First-principles data

In experiments on Sb2Se3 (Pnma), the volume is 26.92 Å³/atom (diffraction). r2SCAN predicts that diantimony triselenide (space group Fdd2, #43) has a cell volume per atom of 30.2 Å³/atom. optB86b-vdW predicts that Ba4H4At3Br (space group I4mm, #107) has a cell volume per atom of 28.7 Å³/atom.